crystal & symmetry & case & expt. & theory & V/N [Å³/atom] \\
\hline
Al1 Li2 Mo1 O4 & P2/c & - & - & hybrid DFT (HSE06) & 8 \\
ThOs2B2 & I4/mmm & - & - & DFT (r2SCAN) & 15 \\
NaCl-type YP & - & - & volume = 22.69 Å³/atom (diffraction) & DFT-PBE & 23 \\
Cu1 Ni1 Sc3 Si1 & P2$_{1}$/m & non-spin-polarized & - & DFT (r2SCAN) & 18 \\
As1 Na1 Sn1 & P6$_{3}$mc & - & - & DFT-PBE & 28 \\
H1 N1 Th1 & F-43m & - & - & r²SCANh & 15 \\
CaMgTl2 & Fm-3m & - & - & DFT (r2SCAN) & 26 \\
Ca1 Ni1 Si2 Y1 & C2/m & - & - & DFT (r2SCAN) & 20 \\
Cs1 F3 O3 Os1 & P-1 & - & - & r²SCAN+rVV10 & 17 \\
Cs1 Er1 H2 O3 & Cmc2$_{1}$ & - & - & DFT (r2SCAN) & 15 \\
Bi1 Cs2 Cu1 & Cmcm & - & - & r²SCAN+rVV10 & 41 \\
B1 F5 Mn1 & P4/n & - & - & r²SCAN+U+rVV10 & 12 \\
Bi2 I5 Li11 & R3m & - & - & r²SCAN+rVV10 & 28 \\
PbIBr & R-3 & - & - & DFT-PBE & 63 \\
Rb3 Ta1 Te5 & P-62m & - & - & r²SCAN+rVV10 & 36 \\
La2 N3 Re1 & Immm & - & - & DFT (r2SCAN) & 16 \\